{"formula": "Li4CuSi", "sg": "P4/mmm", "case": "on the lattice of Au4CuSi", "xc": "r2SCAN meta-GGA", "mean distance to the nearest neighbour [Å]": 2.575, "mean distance from the Li site to its 10 nearest neighbours [Å]": 2.821}
{"formula": "CrPt4", "sg": "I4/m", "xc": "r2SCAN meta-GGA", "remark": "not the ground state", "volume [Å³ per atom]": 15.0}
{"formula": "MnFe2ZnN", "sg": "P4/mmm, no. 123", "case": "(110) in-plane biaxial strain of -1%", "xc": "r2SCAN+rVV10", "calculated band gap [eV]": 0.00}
{"formula": "MgGe2O5", "sg": "Cmcm, no. 63", "xc": "rigid-ion Morse (force field)", "volume [Å³ per atom]": 10.8}
{"formula": "Cd2Si2AsSb3", "sg": "C2", "xc": "r2SCAN meta-GGA", "volume [Å³ per atom]": 28.6}
{"formula": "Sc2NiIr", "sg": "Cmmm", "xc": "vdW-DF3-opt2", "density of states within about 0.4 eV of the Fermi level [states/eV per atom]": 0.538}
{"formula": "FrBaF3", "sg": "R3c", "xc": "rev-vdW-DF2", "remark": "doubtful: it includes the strain energy of another functional's geometry", "energy of formation [eV per atom]": -3.46}
{"formula": "BaMg2O3", "sg": "Immm", "xc": "AFQMC", "cohesive energy [eV/atom]": 5.119}
{"formula": "AlN", "sg": "F-43m", "case": "at 4 GPa", "xc": "PBE0", "calculated smallest direct gap [eV]": 6.714, "measured": "AlN (F-43m): smallest direct gap 5.93 eV (film, spectroscopic ellipsometry)"}
{"formula": "MnSnN2", "sg": "I-42d, no. 122", "xc": "DFT-LDA", "remark": "not the ground state", "net moment [μB per atom]": 1.23}
{"formula": "MgAgScTe3", "sg": "Cm, no. 8", "xc": "HSE06 hybrid DFT", "calculated smallest direct gap [eV]": 2.268}
{"formula": "Sc2InAl3N6", "sg": "P-3m1, no. 164", "case": "(0001) in-plane biaxial strain of +1.6%", "xc": "r2SCAN meta-GGA", "strain normal to the (0001) plane [%]": -0.552}
{"formula": "AlB2-type YB2", "sg": "P6/mmm", "xc": "DFT-LDA", "density of states within about 0.4 eV of the Fermi level [states/eV per atom]": 0.352}
{"formula": "ordered Ga0.6Al0.4Bi", "sg": "I-4m2, no. 119", "xc": "r2SCAN meta-GGA", "remark": "without LO-TO splitting", "top optical phonon [cm⁻¹]": 301}
{"formula": "ordered Zr0.25Ti0.75S2", "sg": "P1, no. 1", "xc": "r2SCAN meta-GGA", "density [g/cm³]": 3.647, "mean distance to the nearest neighbour [Å]": 2.417, "lattice constant a [Å]": 5.968, "lattice constant b [Å]": 6.113, "lattice constant c [Å]": 6.215, "mean distance from Ti to its 7 nearest neighbours [Å]": 2.507}
{"formula": "CdHgZn2Se4", "sg": "Cm, no. 8", "case": "uniaxial [100] strain of +1%", "xc": "Stillinger-Weber (force field)", "energy relative to the unstrained cell [meV/atom]": 0.599, "uniaxial stress, positive in tension [GPa]": 0.766}